SCAN run on Be2SnPbSb4 (I-4) finished: E_f = 0.03 eV per atom
PBEsol run on lithium gold phosphide (LiAuP2) (#8) finished: E_f = -0.31 eV per atom
LDA run on barium calcium iron oxide (Ba3CaFe2O9) (#164) (remark: doubtful: it includes the strain energy of another functional's geometry) finished: E_f = -2.53 eV per atom
rMS-RPBEl run on full-Heusler Co2MnSn finished: E_f = -0.24 eV per atom; vs observed: formation enthalpy -62.5 kJ/mol (give or take 0.029, at 298 K, by direct synthesis calorimetry)
r²SCAN run on beryllium cadmium telluride (Be5CdTe6) (#157) finished: E_f = -0.45 eV per atom
RPA@r2SCAN run on V2CN (P-6m2) finished: E_f = -0.65 eV per atom
HSE06 run on Pb5SnS5Te (#156) finished: E_f = -0.45 eV per atom
r²SCAN run on Zr3Te4Se2 (Cm) (remark: doubtful: it includes the strain energy of another functional's geometry) finished: E_f = -1.23 eV per atom
HSE06 run on Ir-Ru compound IrRu (#141) (remark: doubtful: it includes the strain energy of another functional's geometry) finished: E_f = 0.00 eV per atom
TM run on Sc-Ni-Cu compound ScNiCu (#74) (remark: doubtful: it includes the strain energy of another functional's geometry) finished: E_f = -0.33 eV per atom
HSE06 run on Ti2Nb2CN3 (P4mm) finished: E_f = -1.33 eV per atom
r²SCAN run on YRhPt (Imma) finished: E_f = -1.00 eV per atom
MACE-MPA-0 (machine-learned potential) run on Nb-Mo-Ru-Ag compound Nb2MoRu4Ag (#123) finished: E_f = 0.01 eV per atom
HSE06 run on TaV2Pd9 (P-3m1) finished: E_f = -0.57 eV per atom
r²SCAN run on CdHg4SSe4 (#44) finished: E_f = -0.35 eV per atom
r2SCAN-L run on Pt-Pd compound Pt2Pd3 (#139) finished: E_f = -0.03 eV per atom
PBEsol run on Ag3Tl3Te5Se (#8) finished: E_f = -0.09 eV per atom
SevenNet-l3i5 (machine-learned potential) run on indium gallium silicide (InGa2Si) (#47) (remark: doubtful: it relaxed to a cell whose proportions differ from the given one's by over 8%) finished: E_f = 0.20 eV per atom
LAK run on titanium germanide (Ti2Ge) (#189) (remark: doubtful: it includes the strain energy of another functional's geometry) finished: E_f = -0.60 eV per atom
HSE06 run on Ir-Ag-Sn compound IrAgSn4 (#123) (remark: doubtful: it includes the strain energy of another functional's geometry) finished: E_f = -0.10 eV per atom
MS1 run on InGa2AlN2P2 (#6) finished: E_f = -0.26 eV per atom
HSE06 run on CaZnSi (P4/nmm) (remark: doubtful: it includes the strain energy of another functional's geometry) finished: E_f = -0.40 eV per atom
r2SCAN+D3(BJ) run on GaAsSiSe (P3m1) finished: E_f = -0.37 eV per atom
PBEsol run on Au-Ag-In compound AuAg4In (#156) finished: E_f = 0.02 eV per atom